DFT results

1. tetragonal SrCaMo₂O₈ (I4̄): r²SCAN+D3(BJ)-ATM E_form -2.8 eV/atom
2. cubic MgIn₂Se₄ (Fd3̄m): DD-RSH-CAM calculated energy band gap 2.1 eV
3. wurtzite BP, +1.5% biaxial strain in the (10-10) plane: TM atomic volume 12 A^3/atom [lab value: unstrained BP (F-43m): volume 11.68 Å³/atom (diffraction)]
4. MgHf3N4 (Pm-3m): PBEsol ν_VRH 0.205, polycrystalline P-wave velocity 6.687 km/s, polycrystalline shear wave velocity 4.075 km/s, Debye temperature from elastic constants 600.1 K
5. monoclinic In₂Al₂N₃As (Cm): r2SCAN atomic volume 16 A^3/atom
6. rhombohedral SrCa₂Zn₂Ga₂ (R3̄m): optB88-vdW DOS within ~0.2 eV of EF 0.396 states/eV per atom
7. trigonal Al₂CF₂ (P3̄m1): PBEsol atomic volume 11 A^3/atom
8. rhombohedral KCe₂FeO₆ (R3̄): TPSSh (remark: doubtful: the run may have ended in a false, metastable or unconverged electronic or spin state) calculated energy band gap 1.6 eV
9. tetragonal NbPt₂ (I4/mmm): vdW-DF (remark: without LO-TO splitting) top zone-centre optical mode 159 cm-1
10. rhombohedral ScHfP₂ (R3̄m): TM atomic volume 18 A^3/atom
11. monoclinic BaAg₂TiF₈ (P2/m), at 8 GPa: r2SCAN lowest ω_opt(Γ) (< 0 if imaginary) 38.45 cm-1, orientationally averaged electronic relative permittivity εr,∞ 3.027, polarization-averaged long-wavelength refractive index 1.740
12. chalcopyrite ZnGeAs₂ (I4̄2d), +2.4% biaxial strain in the (110) plane: PBEsol (remark: without LO-TO splitting) top zone-centre optical mode 260 cm-1 [lab value: unstrained ZnGeAs2 (I-42d): highest zone-centre phonon 276 cm⁻¹ (room-temperature micro-Raman)]
13. trigonal Be₂CdZn₃Se₆ (P3m1): HSE06 calculated direct gap Eg,dir 2.379 eV
14. monoclinic NbTiCN (P2/m), on the lattice of VTiCN: HISS DOS within ~0.2 eV of EF 0.220 states/eV per atom
15. tetragonal KRbRuS₂Cl₄ (I4̄m2): LDA calculated energy band gap 0.6 eV
16. K3NaZn2Se4 (Cm): r2SCAN ε(0) 10
17. chalcopyrite CuGaTe2 (I-42d), +3% uniaxial strain along [110], other dimensions held: MACE-MPA-0+D3(BJ) (machine-learned potential) lowest ω_opt(Γ) (< 0 if imaginary) 58.96 cm-1
18. Sr6AsN (C2/m), -2% uniaxial strain along [100]: r2SCAN unit-cell parameter a 7.222 angstrom, b lattice parameter 13.06 angstrom, c 7.082 angstrom, density 3.197 g cm⁻³, average nearest-neighbor distance 2.712 angstrom, shortest N–neighbor distance in the first coordination shell 2.642 angstrom
19. rhombohedral BaSrNF (R3m): EV93 calculated direct gap Eg,dir 2.337 eV
20. antiperovskite Mn3CuN (Pm-3m): PBEsol (remark: not the ground state) atomic volume 10 A^3/atom
21. Ca2Al2Se5 (P-3m1), +1% biaxial strain in the (0001) plane: HSE06+D3 lowest ω_opt(Γ) (< 0 if imaginary) 36.28 cm-1
22. orthorhombic ZnSiO₃ (Ibam): MACE-MPA-0 (machine-learned potential) E_form -2.4 eV/atom [lab value: ZnSiO3 (phase not stated): formation enthalpy -1262 kJ/mol]
23. α-CO, at 0.5 GPa: HSE06+D3 (remark: doubtful: two programs disagree under rVV10) lowest ω_opt(Γ) (< 0 if imaginary) 33.32 cm-1
24. cubic Sr₃PbO₄ (Pm3̄m), on the lattice of Sr3CaO4: HSE06 average nearest-neighbor distance 2.539 angstrom, mean distance between the lead site and the 6 closest atoms 2.539 angstrom
25. tetragonal KNaSn₂Bi₂ (P4mm): PET-MAD-S 1.6 (machine-learned potential) lowest ω_opt(Γ) (< 0 if imaginary) 32.42 cm-1
26. tetragonal ordered Hg₀.₂Zn₀.₈Te (I4̄m2), at 6 GPa: HSE06 atomic volume 27 A^3/atom
27. trigonal RbNaPtC₂ (P3m1): PBEsol calculated energy band gap 0.6 eV
28. AgAlO2 (Pna21), +3% uniaxial strain along [001]: PBEsol (remark: without LO-TO splitting) top zone-centre optical mode 822 cm-1 [lab value: unstrained AgAlO2 (3-layer polytype, R-3m): highest zone-centre phonon 711 cm⁻¹ (powder, Raman)]
29. tetragonal Hf₂NbCN₂ (I4/mmm): PBEsol atomic volume 11 A^3/atom
30. La2Ag3AuSi4 (C222): r2SCAN unit-cell parameter a 6.123 angstrom, b lattice parameter 10.55 angstrom, c 6.097 angstrom, density 7.681 g cm⁻³, average nearest-neighbor distance 2.632 angstrom, shortest Au–neighbor distance in the first coordination shell 2.595 angstrom
31. MgGeN2 (I-42d), -2.4% biaxial strain in the (110) plane: PBEsol on HSE06 bands + SOC orientation-averaged electron mobility at 300 K 643.4 cm² V⁻¹ s⁻¹, average electron mobility μe parallel to the strain plane at 300 K 605.3 cm² V⁻¹ s⁻¹, electron mobility perpendicular to the strained plane at 300 K 719.6 cm² V⁻¹ s⁻¹, out-of-plane hole mobility at 300 K (normal to the strain plane) 53.12 cm² V⁻¹ s⁻¹
32. cubic MgHfIrAl (F4̄3m): r²SCAN+D3(BJ)-ATM atomic volume 16 A^3/atom